At the PET-OMAD-S+D3(BJ) (machine-learned potential) level, Mg4Cd2Te3S3 (#1) shows a lowest optical phonon at the zone centre (negative if imaginary) of 31.16 cm⁻¹.
According to DFT-HSE06, EuC2 (I4/mmm) (+3% biaxial strain in the (001) plane) (remark: without LO-TO splitting) has a highest zone-center phonon of 1915 cm-1. Measurements on unstrained EuC2 (C2/c) find a highest zone-centre phonon of 1837 cm⁻¹ (powder, Raman).
At the evGW0@r2SCAN level, LiO2Cl (#63) shows a computed smallest direct gap of 7.809 eV.
According to HISS, CV2 (#164) (+2.4% uniaxial strain along [11-20], other dimensions held) has a computed band gap of 0.00 eV. In the lab, unstrained VC0.5 (alloy, orthorhombic, Pbcn) shows a band gap of 0 eV (a metal, no gap).
According to DFT-PBEsol, Fe3TiSi2 (P-3m1) has a bulk modulus of 254 GPa.
At the r2SCAN+rVV10 level, Ni8Ga (I4/mmm) shows a volume of 10.6 Å³/atom.
According to DFT-r2SCAN, LaAgOSe (P4/nmm) (-1% uniaxial strain along [001]) has a lowest optical phonon at the zone centre (negative if imaginary) of 43.01 cm⁻¹, a mean electronic relative permittivity of 6.738 and a long-wavelength refractive index (mean over directions) of 2.596.
At the r2SCAN+rVV10+SOC level, Ga2AlB2N5 (#160) shows an electron effective mass of 0.42 m_e.
According to DFT (LDA), 1T-PdSe2 (at 20 GPa) has a volume of 16.1 Å³/atom. When PdSe2 (Pbca) at ambient pressure is measured, the volume is 21.20 Å³/atom (diffraction).
According to DFT-HSE06, Ag2CdGeSeTe3 (Cm) (+2% uniaxial strain along [100], other dimensions held) has a computed smallest direct gap of 0.582 eV, an energy relative to the unstrained cell of 2.444 meV/atom and a uniaxial stress, positive in tension of 1.288 GPa.
At the DFT-r2SCAN level, TiTaNb6 (#38) shows a volume of 17.9 Å³/atom.
At the r2SCAN+rVV10 level, Ba4SnSiTe8 (#6) shows a computed smallest direct gap of 1.039 eV.
At the HSE03 level, CaLa2Te3 (#164) shows a volume of 33.3 Å³/atom.
At the r2SCAN+D4 level, ZnBiO2I (#107) shows a static dielectric constant of 30.8.
According to optB88-vdW, Zr2CoNi (#11) (remark: doubtful: it includes the strain energy of another functional's geometry) has a formation energy of -0.47 eV/atom.
According to DFT (LDA), InAl2AsSb2 (#156) has a computed band gap of 0.00 eV.
At the DFT-PBEsol level, Sc5AlN6 (#10) shows a volume of 10.7 Å³/atom.
According to DFT-PBEsol, Y3CoAl3Sn2 (#189) has a lowest optical phonon at the zone centre (negative if imaginary) of 107.8 cm⁻¹, a resistivity from phonons at 300 K (in the basal plane) of 29.39 μΩ cm, a resistivity from phonons at 300 K (along c) of 30.19 μΩ cm, an electron-phonon coupling constant λ of 0.201 and an electrons' mean free path at 300 K of 10.13 nm.
At the r2SCAN+D3(BJ) level, body-centered cubic SF6 (at 2 GPa) (remark: doubtful: two programs disagree under rVV10) shows a volume of 12.2 Å³/atom. When SF6 (C2/m) at ambient pressure is measured, the volume is 12.64 Å³/atom (diffraction).
According to DFT-HSE06, ZrNiSi4 (#166) has a density of states within about 0.2 eV of the Fermi level of 0.198 states/eV per atom.
According to TM, YNi2SiP (#107) has a formation energy of -1.05 eV/atom.
According to DFT-PBEsol, CsPbI3 (Cmcm) has a volume of 44.3 Å³/atom. Experimentally, CsPbI3 (Pnma) has a volume of 47.46 Å³/atom (295 K, diffraction).
According to r2SCAN+rVV10, ScSnSbTe4 (R3m) has a formation energy of -0.63 eV/atom.
According to DFT-HSE06, RbTl2CO3F (#11) has a formation energy of -1.54 eV/atom.
At the DFT-r2SCAN level, Ca2Si (Fm-3m) shows a lattice constant a of 7.168 Å, a density of 1.952 g/cm³, a mean distance to the nearest neighbour of 3.104 Å and a mean distance from Ca to its 4 nearest neighbours of 3.104 Å. As measured, Ca2Si (PbCl2 type, Pnma) has a density of 2.17 g/cm³.
At the DFT-PBEsol level, BaLi2Se2 (#139) shows an elastic constant C13 of 24.42 GPa, an elastic constant C33 of 71.69 GPa, an elastic constant C44 of 21.60 GPa, a Poisson's ratio (Hill average) of 0.248, a longitudinal speed of sound in a polycrystal of 4.011 km/s and a transverse speed of sound in a polycrystal of 2.320 km/s.
At the DFT-r2SCAN level, CuRh2 (#164) (on the lattice of IrRh2) shows a mean distance to the nearest neighbour of 2.696 Å and a mean distance from the Cu site to its 12 nearest neighbours of 2.696 Å.
At the DFT-HSE06 level, Ca6ZrSe8 (#225) (remark: without LO-TO splitting) shows a highest zone-center phonon of 262 cm-1.
According to PET-OMat-S (machine-learned potential), CeNiO3 (R-3c) has an elastic constant C11 of 33.25 GPa, an elastic constant C12 of 338.3 GPa, an elastic constant C13 of 81.31 GPa, an elastic constant C33 of 161.5 GPa, an elastic constant C44 of 40.03 GPa and a highest zone-centre vibration of the computed cell of 557.6 cm⁻¹.
At the MS2 level, HgZn3STe3 (#156) shows a computed band gap of 0.00 eV.
At the PET-OMat-S+D3(BJ) (machine-learned potential) level, cubic AlAs shows a mean lattice thermal conductivity at 300 K of 74.26 W/(m K) and a mean lattice thermal conductivity at 300 K with a single isotope of each element of 74.26 W/(m K). Measurements on it find a thermal conductivity of 0.8 W/(cm K) (zincblende).
According to r2SCAN+rVV10, MnGa2O4 (#164) (remark: not the ground state) has a density of states within about 0.2 eV of the Fermi level of 0.238 states/eV per atom, a spin polarisation near the Fermi level of 88.52 % and a largest spin moment on one atom of 4.285 μB. As measured, MnGa2O4 (spinel, Fd-3m) has an ordered moment of 3.6 μB (for Mn, Mn2+ on tetrahedral A sites, neutron diffraction).